Computed values

DFT-PBEsol gives In$_{2}$CdO$_{4}$ (I4/mmm) (pressure: 4 GPa) a lattice parameter a of 4.019 Å, a unit-cell parameter c of 10.88 Å, a mass density of 7.672 g/cc, a mean nearest-neighbour distance of 2.148 Å and an average distance from the In site to its 4 nearest neighbors of 2.251 Å. Experiment gives In2CdO4 (spinel, Fd-3m) at ambient pressure a density of 6.92 g/cm³ (powder).
DFT (r2SCAN) gives an atomically thin sheet of boron nitride (uniaxially strained by +1.2% along a shortest lattice vector) a calculated E$_{g}$ (direct) of 5.335 eV.
DFT-PBE gives bcc Fe (Im-3m) a net spin moment of 2.20 Bohr magnetons per atom. Experiment gives it a saturation moment per atom of 2.22 μB (ground state).
DFT-PBE gives Y2Ni2BiSb (R3m) (remark: doubtful: the gap is so narrow that the bands may be inverted) a harmonic mean of the directional hole effective masses of 0.244 mₑ.
PET-OMAD-S (machine-learned potential) gives VW$_{4}$Si$_{10}$ (I4/mmm) ((100)-plane biaxial strain: +1%) a cell volume per atom of 13.4 Å^3/atom.
PET-MAD-S 1.6 (machine-learned potential) predicts that Pd$_{8}$Pb$_{3}$Si (P$\bar{6}$m2) (pressure: 4 GPa) has a cell volume per atom of 16.8 Å^3/atom.
PBEsol+D3 predicts that silica (C2/c) (remark: doubtful: it relaxed to a cell whose proportions differ from the given one's by over 8%) has a cell volume per atom of 12.4 Å^3/atom. Experiment gives SiO2 (C2/c) a volume of 17.22 Å³/atom (diffraction).
DFT-PBEsol predicts that Hf$_{2}$Si$_{6}$C$_{7}$Ge (P3m1) has a formation energy per atom of -0.07 eV atom⁻¹.